Simulation summary

[r2SCAN meta-GGA] Ca2Ag7 (Cmcm): net spin moment = 0.00 μB/atom
[HSEsol] NaAl3Te5 (P1): net spin moment = 0.00 μB/atom
[r2SCAN meta-GGA] Th4AsP2 (I-42d): net spin moment = 0.00 μB/atom
[r2SCAN+rVV10] FeGa2Ge (P42/mnm): net spin moment = 0.25 μB/atom
[r2SCAN meta-GGA] β-TiFeH (Pmma): net spin moment = 0.33 μB/atom
[r2SCAN meta-GGA] K2MnPF (P4/nmm): net spin moment = 0.00 μB/atom
[DFT (PBE)] DyRh3B2 (P6/mmm) (remark: 4f moments left out): net spin moment = 0.00 μB/atom
[r2SCAN+rVV10] AcBe2SeBr5 (P-421m): net spin moment = 0.00 μB/atom
[r2SCAN+rVV10] Sr3Cu2AuAs3 (Cmcm): net spin moment = 0.00 μB/atom
[r2SCAN+U] NaMn2O4 (P2/m) (remark: the magnetic order is undecided): net spin moment = 1.00 μB/atom
[r2SCANh] MgSnP2 (P-4m2): net spin moment = 0.00 μB/atom
[r2SCAN meta-GGA] Gd2MnAu2 (Immm): net spin moment = 2.28 μB/atom
[DFT (PBE)] NiPd3 (I4/mmm): net spin moment = 0.46 μB/atom
[r2SCAN+rVV10] manganese tetraphosphide (MnP4) (C2/c) (remark: the magnetic order is undecided): net spin moment = 0.00 μB/atom
[r2SCAN+U] LuCrF6 (Fm-3m): net spin moment = 0.00 μB/atom
[r2SCAN+rVV10] Cr3SeBr7 (P3m1): net spin moment = 0.82 μB/atom
[r2SCAN meta-GGA] Na3Ba2V2Se8 (P1): net spin moment = 0.07 μB/atom
[r2SCAN meta-GGA] CaIn2Te4 (Cccm): net spin moment = 0.00 μB/atom
[r2SCAN meta-GGA] manganese cobaltite (Co2MnO4) (Fd-3m): net spin moment = 0.00 μB/atom [observed: saturation moment per atom = 0.0057 μB (spinel)]
[r2SCAN+rVV10] sylvite (potassium chloride): net spin moment = 0.00 μB/atom
[r2SCAN meta-GGA] Eu3Cu2P2N (R-3m): net spin moment = 2.54 μB/atom
[r2SCAN+D4] Ti2Se (R3m): net spin moment = 0.00 μB/atom
[DFT (PBE)] Pb2MgF6 (Aea2): net spin moment = 0.00 μB/atom
[r2SCAN meta-GGA] LiMgMn2S4 (P1): net spin moment = 0.00 μB/atom
[DFT (PBE)] Eu5As2Te (I4/mcm): net spin moment = 4.62 μB/atom
[DFT (PBE)] CeCuGe (P63/mmc): net spin moment = 0.32 μB/atom [observed: saturation moment per atom = 0.4 μB (powder, 4.2 K, magnetization to 35 T extrapolated to zero field)]
[DFT (PBEsol)] lithium orthoniobate (Li3NbO4) (P-3m1): net spin moment = 0.00 μB/atom
[HSE06 hybrid DFT] LiCoAsO4 (I-42d): net spin moment = 0.00 μB/atom
[r2SCAN+rVV10] TlAg2CuTe2 (C2/m): net spin moment = 0.00 μB/atom
[r2SCAN meta-GGA] TmIr3B2 (P6/mmm) (remark: 4f moments left out): net spin moment = 0.00 μB/atom
[HSEsol] RbK2Cu3P2 (R-3m): net spin moment = 0.00 μB/atom
[r2SCAN meta-GGA] ScBe (Pm-3m): net spin moment = 0.00 μB/atom